DFT results

| crystal | symmetry | case | method | remark | volume [Å3/atom] | experiment |
|---|---|---|---|---|---|---|
| ZnSnO3 (zinc metastannate) | P2/c, no. 13 | - | r²SCAN | - | 11.1 | - |
| Pb2SnNbO6 | P4/mmm | - | PBEsol | - | 13.5 | - |
| Cs2MnS2 | Ibam, no. 72 | - | PBE | not the ground state | 34.0 | volume = 33.54 Å³/atom (diffraction) |
| ordered In0.5Ga1.5O3 | Cm, no. 8 | uniaxial strain ε = -3% along [100] | PBE | - | 11.8 | - |
| Ca2TiSiO6 | Fm-3m, no. 225 | - | PBEsol | - | 10.2 | volume = 10.17 Å³/atom (diffraction) |
| GaN5O14 | I-4, no. 82 | at a pressure of 1.5 GPa | PET-OMat-S+D3(BJ) (machine-learned potential) | - | 12.0 | GaN5O14 (C2) at ambient pressure: volume = 12.78 Å³/atom (173 K, diffraction) |
| PbTiO2S | P4/mmm, no. 123 | - | r²SCAN | - | 15.4 | - |
| RhPtAl2 | P4/mmm, no. 123 | -1.5% isotropic strain within the (001) plane | PET-MAD-S 1.6 (machine-learned potential) | - | 13.8 | - |